Computed values

compound  space group  system  functional  remark  net magnetization [μ_B/atom]  experimental value
PdNi2  Immm  +1.5% uniaxial strain along [001]  PBEsol  -  0.6  -
RuTiO4  Cmmm  -  optB88-vdW  -  0.1  -
tetragonal Cu3Fe2Ni5 intermetallic  P4/mmm  -  PBEsol  -  0.8  -
Co5SbO12  C2/m  -  HSE06  -  0.2  -
SrMn4As6  P-1  -  PBE  -  0.7  -
hexagonal Hf3Co3GeSi2  P-62m  -  PBE  -  0.1  -
orthorhombic magnesium thallium iron fluoride MgTl2FeF7  Imma  -  PBE+U  -  0.5  -
monoclinic silver iron nickel oxide Ag2FeNiO4  C2/c  -  PBE+U  -  0.4  -
CsCl-type GdCd  -  lattice parameters set to CaCd values  PBEsol  -  3.8  -
tetragonal manganese nickel chloride MnNiCl4  P4/nbm  -  vdW-DF2  -  0.5  -
trigonal Mn2HgSeTe2  P3m1  lattice parameters set to Zn2HgSeTe2 values  PW91  -  1.6  -
orthorhombic Mn3AgZn2 intermetallic  Cmmm  -  r2SCAN  -  2.0  -
cubic lanthanum chromium nickel oxide La2CrNiO6  Fm-3m  -  r2SCAN+rVV10  -  0.4  -
rhombohedral lithium manganese niobium oxide Li2MnNb3O8  R3m  -  r2SCAN  -  0.1  -
CoAgNi2  P6/mmm  on the lattice of CoAgCu2  PBEsol  -  0.8  -
rhombohedral cadmium manganese telluride CdMnTe2  R3m  -  PBEsol  not the ground state  1.3  -
monoclinic V6O7F5  C2  -  HSE06  -  0.6  -
orthorhombic Ti4CoAl7 intermetallic  Pmmm  -  PBE  not the ground state  0.1  -
orthorhombic hafnium titanium vanadium oxide HfTi2VO8  Cmmm  -  PBEsol  -  0.1  -
rhombohedral FeCoNi2 intermetallic  R-3m  biaxial ε∥ = -1%, (0001) plane  AM05  -  1.3  -
Li2NiGaF7  Ima2  -  r2SCAN  -  0.0  -
B20-type MnGe  -  -  PBEsol  -  0.9  saturation moment per atom = 1 μB (cubic B20 (FeSi type), ceramic, high-field magnetisation)
orthorhombic cobalt zirconium oxide CoZr2O5  Cmcm  -  PBE+U  -  0.4  -
tetragonal chromium nitride CrN  I4/mmm  biaxial ε∥ = -3%, (001) plane  r2SCAN  -  0.0  -
tetragonal Fe2Co3Ni3 intermetallic  P-4m2  biaxial ε∥ = -1%, (001) plane  PBE  -  1.5  -
L12 Ni3Fe  -  biaxial ε∥ = +1%, (001) plane  LDA  -  1.2  unstrained Ni3Fe (Pm-3m): saturation moment per atom = 1.183 μB (magnetic induction)
tetragonal TiVCu3Pb3 intermetallic  P4mm  -  MS2  -  0.4  -
tetragonal ordered Fe3Ge0.5Si0.5  P4/mmm  biaxial ε∥ = -1%, (001) plane  PBEsol  -  1.5  -
tetragonal iron cobalt nickel germanide FeCo3Ni3Ge  P4mm  -  PBE+rVV10L  -  0.9  -
cubic NaLaFeTaO6  F-43m  at 9 GPa  PBEsol+U  -  0.5  -
monoclinic NiFe intermetallic  C2/m  biaxial ε∥ = +0.75%, (001) plane  LDA  -  1.6  unstrained Fe0.5Ni0.5 (alloy, Fm-3m): saturation moment per atom = 1.65 μB (magnetisation)
L11 NiCu  R-3m  -1.5% uniaxial strain along [0001]  PBEsol  -  0.0  -